Computed values

Q: What does SG4 give for CoIrTiGe (I-4m2, No. 119) (uniaxial strain ε = +1% along [001])?
A: The volume is 13 Å³/atom.

Task: estimate the HSEsol result for IrPt4 (I4/m).
Answer: volume 15 Å³/atom

Q: What does HSE06 give for LaNiZnGa2 (I-4m2)?
A: The volume is 19 Å³/atom.

Q: What does SCAN+rVV10 give for AgGaO2 (I-42d)?
A: The volume is 13 Å³/atom.
Experimentally, AgGaO2 (Pna21) has a volume of 13.59 Å³/atom (293 K, diffraction).

Task: estimate the rigid-ion Morse (force field) result for Gd2Si2O7 (C2/m) (at 20 GPa) (remark: doubtful: it relaxed to a cell whose proportions differ from the given one's by over 8%).
Answer: volume 12 Å³/atom
In the lab, Gd2Si2O7 (P-1) at ambient pressure shows a volume of 12.29 Å³/atom (diffraction).

Q: What does PET-MAD-S 1.6 (machine-learned potential) give for MoTiSiGe3 (C2) (-0.75% biaxial strain in the (010) plane)?
A: The volume is 15 Å³/atom.

Task: estimate the LDA result for Sn2AsS (R-3m, No. 166).
Answer: volume 23 Å³/atom

Q: What does optB86b-vdW give for CrVO4-type InPO4 (Cmcm, No. 63) (remark: doubtful: it relaxed to a cell whose proportions differ from the given one's by over 8%)?
A: The volume is 12 Å³/atom.
As measured, InPO4 (Cmcm) has a volume of 11.75 Å³/atom (diffraction).

Q: What does GFN1-xTB (tight binding) give for Nb5TaZrHfS12 (P1, No. 1)?
A: The volume is 20 Å³/atom.

Task: estimate the HSE06 result for ordered GaP0.8Sb0.2 (Imm2, No. 44) (-0.5% isotropic strain within the (100) plane).
Answer: volume 22 Å³/atom

Q: What does r²SCAN give for ordered Sn0.5Ge0.5 (Pmma, No. 51)?
A: The volume is 29 Å³/atom.

Task: estimate the PBEsol result for LiO (P4_2/mnm, No. 136) (at 20 GPa).
Answer: volume 7 Å³/atom
When LiO (P63/mmc) at ambient pressure is measured, the volume is 8.37 Å³/atom (diffraction).